r²SCAN run on IrCa3O5 (Pmma) finished: formation energy from the elements = -2.46 eV/atom
r2SCAN+rVV10 run on SnHfYN3 (Cm) finished: magnetization M = 0.00 μ_B/atom
r²SCAN run on IrNi2Fe2 (Pmmm) finished: density = 11.64 g/cm^3, ΔE vs. competing phases = 51 meV per atom, cohesive energy (E_coh) = 5.26 eV/atom, density of states at the Fermi energy = 0.53 per eV per atom
r²SCAN run on Ga2Al10O17 (R3m) finished: magnetization M = 0.00 μ_B/atom
r2SCAN+U run on Mn3CuF8 (P1) finished: modulus of rigidity = 36 GPa, elastic modulus = 97 GPa
r2SCAN+U run on LiFeAsO4 (Pc) finished: modulus of rigidity = 19 GPa, elastic modulus = 50 GPa
r2SCAN+U run on FeZrO4 (Pc) finished: density = 5.30 g/cm^3, ΔE vs. competing phases = 378 meV per atom
r²SCAN run on NbHfS (P4/nmm) finished: modulus of rigidity = 57 GPa, elastic modulus = 142 GPa
r²SCAN run on ZrFe5Ge (P4/nmm) finished: formation energy from the elements = -0.23 eV/atom
r2SCAN+U run on InCu3O6 (Cmmm) finished: volume = 10.4 Å^3/atom
r²SCAN run on strontianite (strontium carbonate) (Pnma) finished: modulus of rigidity = 33 GPa, elastic modulus = 85 GPa; vs lab value: shear modulus = 31 GPa (Brillouin scattering)
HSE run on SrThN2 (R-3m) finished: calculated E_g = 1.90 eV
the RPA on a reaction (on r2SCAN's orbitals) run on cubic perovskite MoBaO3, reaction: uptake_O2 finished: RPA energy released on O2 uptake = 6.16 eV per molecule
r²SCAN run on K2GeH6 (Fm-3m) finished: K_0 = 19 GPa
r2SCAN+rVV10 run on In2BiO5 (P1) finished: formation energy from the elements = -1.56 eV/atom
PBEsol+DMFT at 600 K run on Nb4Ru3Ba7O21 (R3), double counting: following, bands: pbesol, kelvin: 600 finished: percentage of magnetic-ion-derived states at the poorer edge of the DMFT gap E_g, reported as 0 if E_g is zero or set by a wide band = 0.00 %
r2SCAN+rVV10 run on Al2CoSe4 (Pna21) finished: largest atom-resolved magnetic moment = 2.38 μ_B, μ_0M_s = 0.00 T, energy by which FM order is favored over the best competing order = -12 meV per magnetic atom
r²SCAN run on GaCu3Mn3Ge (Amm2) finished: density = 7.72 g/cm^3, ΔE vs. competing phases = 99 meV per atom, cohesive energy (E_coh) = 3.58 eV/atom, density of states at the Fermi energy = 0.49 per eV per atom
r2SCAN+rVV10 run on Bi2(SO4)3 (C2/c) finished: volume = 13.9 Å^3/atom
r²SCAN run on Ag3NaO2F2 (Pbam), nonmagnetic calculation finished: density = 6.48 g/cm^3, cohesive energy (E_coh) = 3.21 eV/atom
r²SCAN run on GaMn2Ge (I4/mmm) finished: formation energy from the elements = -0.13 eV/atom
r2SCAN+rVV10 run on IrO3 (iridium trioxide) (Cmcm) (remark: the magnetic order is undecided) finished: largest atom-resolved magnetic moment = 0.32 μ_B, μ_0M_s = 0.00 T, absolute DOS spin polarization at E_F = 0.00 %, energy by which FM order is favored over the best competing order = -1.9 meV per magnetic atom
HSE run on SrV3NSe4 (P2/m) (remark: the magnetic order is undecided) finished: magnetization M = 0.22 μ_B/atom
r2SCAN+rVV10 run on alpha-manganese sulfide (Fm-3m) finished: largest atom-resolved magnetic moment = 4.28 μ_B, μ_0M_s = 0.00 T, energy by which FM order is favored over the best competing order = -122.6 meV per magnetic atom; vs lab value: ordered moment = 5 μB (α, for Mn, 4.2 K)
r²SCAN run on Ga5Cr3Sr (P4/nmm) finished: volume = 18.1 Å^3/atom
r2SCAN+DMFT at 600 K with a fixed double counting, paramagnetic run on Bi12Rh3Ti (R-3), double counting: fixed, bands: r2scan, kelvin: 600 finished: DMFT-calculated electronic gap of the paramagnet = 0.0 eV, mass enhancement m*/m from DFT+DMFT = 1.09, DMFT Sommerfeld coefficient C_el/T per formula unit = 16.6 mJ/(mol K²), largest dynamically screened local magnetic moment along a single axis in the paramagnetic phase (DMFT) = 0.16 μ_B, maximum instantaneous local moment along a single axis (DMFT) = 1.47 μ_B
r²SCAN run on Ga3Cu5Cr2 (P4/nmm) finished: formation energy from the elements = -0.07 eV/atom
r²SCAN run on Ni2AlZr2N5 (P3m1) (remark: the magnetic order is undecided) finished: largest atom-resolved magnetic moment = 1.30 μ_B, μ_0M_s = 0.00 T, energy by which FM order is favored over the best competing order = -3 meV per magnetic atom
r²SCAN run on SrC2 (strontium carbide) (C2/m) finished: density = 3.61 g/cm^3, ΔE vs. competing phases = 68 meV per atom, cohesive energy (E_coh) = 5.76 eV/atom; vs lab value: SrC2 (I4/mmm): density = 3.26 g/cm³ (X-ray density)
r²SCAN run on cubic antiperovskite lithium oxybromide finished: magnetization M = 0.00 μ_B/atom
r2SCAN+rVV10 run on SbAsTe2Se (R3m) finished: volume = 28.8 Å^3/atom
r2SCAN+rVV10 run on TiSb2O7 (Pnma), nonmagnetic calculation finished: volume = 11.2 Å^3/atom